Computed values

At the r²SCAN level, RbSr2Mo2O8(OH)·H2O (#8) shows a mean atomic volume of 16 Å³/atom.
According to r²SCAN, ordered Ca2Sn0.5Ge0.5 (#11) has a mean atomic volume of 30 Å³/atom.
According to r2SCAN+D4, Ra2VO2N2H (#62) has a mean atomic volume of 16 Å³/atom.
At the r2SCAN+rVV10 level, PbBi4S7 (#164) shows a mean atomic volume of 26 Å³/atom.
In the lab, FeNb2O6 (Pbcn) shows a volume of 11.47 Å³/atom (diffraction). At the r²SCAN level, ferrocolumbite (FeNb2O6) shows a mean atomic volume of 11 Å³/atom.
According to optB86b-vdW, Li6MgTe4 (#137) has a mean atomic volume of 25 Å³/atom.
According to HSE, Be4SeS3 (P63mc) has a mean atomic volume of 15 Å³/atom.
According to r²SCAN, MgTa2N4 (Fd-3m) has a mean atomic volume of 12 Å³/atom.
According to r²SCAN, Mn3FeCo4 (#166) has a mean atomic volume of 11 Å³/atom.
At the r²SCAN level, Ta7Ni18Pd3 (#12) shows a mean atomic volume of 12 Å³/atom.
At the r²SCAN level, ZrWTeO8 (#1) shows a mean atomic volume of 12 Å³/atom.
According to r2SCAN+rVV10, Co8TaSe18 (#166) has a mean atomic volume of 19 Å³/atom.
At the r2SCAN+rVV10 level, Lu2SnS4 (Fd-3m) shows a mean atomic volume of 26 Å³/atom.
According to r2SCAN+rVV10, TlZr2AsSe2 (#160) has a mean atomic volume of 24 Å³/atom.
At the r2SCAN+rVV10 level, NaCa3AlAs2Se2 (#10) shows a mean atomic volume of 24 Å³/atom.
According to r²SCAN, Zn24S23 (#8) (spin-unpolarized) has a mean atomic volume of 20 Å³/atom.
At the HSE level, Bi7CuIn4Ta3ReO28 (P1) shows a mean atomic volume of 14 Å³/atom.
As measured, TaCo2 (Fd-3m) has a volume of 12.59 Å³/atom (diffraction). At the r²SCAN level, C15 TaCo2 shows a mean atomic volume of 13 Å³/atom.
At the r²SCAN level, Bi24V2O41 (#5) shows a mean atomic volume of 16 Å³/atom.
At the r²SCAN level, Mg4TeS3 (Pmn21) shows a mean atomic volume of 25 Å³/atom.
At the r2SCAN+rVV10 level, Sr6BeTh6F30 (#148) shows a mean atomic volume of 15 Å³/atom.
According to r2SCAN+U, Li2Ni31O32 (#166) has a mean atomic volume of 9 Å³/atom.
At the r²SCAN level, RbGa3O5 (#167) shows a mean atomic volume of 12 Å³/atom.
According to r²SCAN, Ta9Zn (#65) has a mean atomic volume of 18 Å³/atom.
When BiAsO4 (P21/c) is measured, the volume is 13.35 Å³/atom (diffraction). According to r²SCAN, BiAsO4 (#141) has a mean atomic volume of 14 Å³/atom.
According to HSE06+D3, ordered Ge0.25Si0.75C (#31) has a mean atomic volume of 10 Å³/atom.
At the r²SCAN level, IrO3 (#204) shows a mean atomic volume of 12 Å³/atom.
Measurements on AgGaS2 (I-42d) find a volume of 21.15 Å³/atom (diffraction). According to PBE0, tetragonal AgGaS2 has a mean atomic volume of 22 Å³/atom.
At the r²SCAN level, Sr2CoTaO6 (#225) shows a mean atomic volume of 12 Å³/atom.
According to PBE0, Ca24Mg7PdO32 (#12) has a mean atomic volume of 13 Å³/atom.
At the r²SCAN level, MS2-LiB (P63/mmc) shows a mean atomic volume of 11 Å³/atom.
According to HSE, K15Ga7Al8O28(NH2)F3 (#1) has a mean atomic volume of 15 Å³/atom.